Mn2Ga5 (P4/mbm): theory against experiment

Volume
- calculated, MACE-MPA-0 (machine-learned potential): 15.03 Å³/atom
- calculated, PBE: 14.96 Å³/atom
- calculated, PET-OMat-S (machine-learned potential): 14.9 Å³/atom
- calculated, SevenNet-l3i5 (machine-learned potential): 14.94 Å³/atom
- calculated, PBEsol: 14.16 Å³/atom
- calculated, r2SCAN: 14.85 Å³/atom
- calculated, SevenNet-0 (machine-learned potential): 14.9 Å³/atom
- experiment: 15.19 Å³/atom (293 K, diffraction)

Lattice constant a
- calculated, PBEsol: 8.651 Å
- calculated, r2SCAN: 8.8 Å
- experiment: 8.8 Å (κ, Hg5Mn2 type)
- experiment: 8.859 Å (293 K, diffraction)
- experiment: 8.803 Å (Mn2Hg5 type)

Lattice constant c
- calculated, r2SCAN: 2.693 Å
- calculated, PBEsol: 2.648 Å
- experiment: 2.709 Å (293 K, diffraction)
- experiment: 2.694 Å (Mn2Hg5 type)
- experiment: 2.69 Å (κ, Hg5Mn2 type)

Net moment
- calculated, PBEsol: 0.569 μB/atom
- calculated, HISS: 1.039 μB/atom
- calculated, PBE: 0.627 μB/atom
- calculated, HSE06: 0.964 μB/atom
- calculated, r2SCAN+rVV10: 0.735 μB/atom
- calculated, r2SCAN: 0.733 μB/atom
- calculated, revTPSS: 0.628 μB/atom
- calculated, LDA: 0.539 μB/atom
- calculated, BEEF-vdW: 0.636 μB/atom
- experiment: 0.3871 μB (saturation moment per atom, magnetisation measurement)